According to HISS, a slab model of the (10-10) surface of Ti4Ir3 (thickness: approx. 13 Å) (remark: doubtful: the average over energy may be far from the value at the Fermi level itself, and can even change the other way) has a N(E) within ~0.2 eV of E_F of 0.334 states/eV per atom.
At the HSE06+D3(BJ) level, VPt3S8 (P-3m1) shows a N(E) within ~0.4 eV of E_F of 0.118 states/eV per atom, a spin polarization near the Fermi level of 56.11 % and a largest on-site spin moment of 1.204 μB.
At the SCAN+rVV10 level, PdAuSnBi(11-20) surface (No. 156) (slab thickness = 6.4 Å) shows a calculated band gap of 0.00 eV.
At the optB88-vdW level, Y2RhGa6 (P-3) shows a N(E) within ~0.4 eV of E_F of 0.551 states/eV per atom.
According to MVS, neutral B in an interstitial position (B_i) in Zn2Al3 (No. 164) (supercell size: 35 atoms) has a N(E) within ~0.4 eV of E_F of 0.295 states/eV per atom.
At the SCAN+rVV10 level, Ta5VPt2 (No. 115) (remark: doubtful: it includes the strain energy of another functional's geometry) shows a formation energy of -0.58 eV per atom.
According to DFT (LDA), Zr2NbSe6 (C2/m) has a N(E) within ~0.2 eV of E_F of 0.396 states/eV per atom.
According to DFT (LDA), a neutral Sb monovacancy (V_Sb) in In2AsSb (No. 26) (32-atom supercell, referenced to the pure elements) (remark: doubtful: it includes the strain energy of another functional's geometry) has a formation energy E_f of 2.47 eV.
At the DFT-r2SCAN level, the (101) surface of HfTi3Mn2 (P4/mmm) (8.6 Å film) (remark: doubtful) shows an E_surf of 1.62 J m⁻².
According to SevenNet-0 (machine-learned potential), Lu3ScNi2Ga2 (No. 107) has a bulk elastic modulus of 71 GPa.
At the DFT-PBEsol level, WPt4Cu3 (I4/mmm) shows a N(E) within ~0.2 eV of E_F of 0.540 states/eV per atom, a G_H of 92.31 GPa, an E_VRH of 245.5 GPa, a C11 of 325.7 GPa, a C12 of 209.5 GPa and a C13 of 195.8 GPa.
According to DFT-PBEsol, Ti2NiZn5 (I4/mmm) has a lowest optical phonon frequency at Γ (imaginary shown as negative) of 123.6 cm-1.
At the HISS level, the neutral Mg self-interstitial (Mg_i) in MgYZn4 (No. 191) (supercell size: 36 atoms) shows a N(E) within ~0.4 eV of E_F of 0.375 states/eV per atom.
At the DFT-HSE06 level, RhPd2Cu5(100) surface (No. 139) (slab thickness = 3.8 Å) (remark: doubtful: it includes the strain energy of another functional's geometry) shows an E_surf of 1.52 J m⁻².
According to PBEsol+D3(BJ), the neutral In self-interstitial (In_i) in In5NP2As2 (No. 8) (30-atom supercell, referenced to the pure elements) (remark: doubtful: it includes the strain energy of another functional's geometry) has a formation energy E_f of 1.91 eV.
According to vdW-DF2, Si2CSn (No. 42) (remark: doubtful: it includes the strain energy of another functional's geometry) has a formation energy of 0.45 eV per atom.
At the DFT-r2SCAN level, L12 NbRu3 (No. 221) shows a cell parameter a of 3.871 Å.
At the r2SCAN+D3(BJ) level, Zr substituting for Nb (Zr_Nb) (site 3 of 3) in 4Ha-niobium diselenide (substitution level 1/12) shows a substitution energy of -0.87 eV.
According to DFT-r2SCAN, neutral K on the Cs site (K_Cs) in CsK2RhO2 (No. 139) (supercell size: 30 atoms) has an average outward displacement of the defect's nearest neighbors of -0.008 Å and a greatest distance moved by any host atom of 0.034 Å.
At the DFT-PBEsol level, SmCo2Ge2 (I4/mmm) shows a N(E) within ~0.2 eV of E_F of 2.009 states/eV per atom, a spin polarization near the Fermi level of 74.04 % and a largest on-site spin moment of 5.519 μB.
At the HSE12s level, the (001) surface of Au6Ag5Cu (Immm) (12.1 Å film) (remark: doubtful: it includes the strain energy of another functional's geometry) shows an E_surf of 0.87 J m⁻².
According to DFT-r2SCAN, Ir2CuO6 (P42/mnm) has a formation energy of -0.82 eV per atom.
At the DFT-r2SCAN level, IrIn3(110) surface (No. 62) (slab thickness = 8.3 Å) shows a calculated band gap of 0.00 eV. In experiments on bulk IrIn3 (P42/mnm), the band gap is 0 eV (metallic, no gap).
According to DFT-r2SCAN, a two-dimensional crystal of Pt3TeS2Se3 (No. 8) (thickness 1 layer) (remark: doubtful) has an ionization energy of 5.61 eV.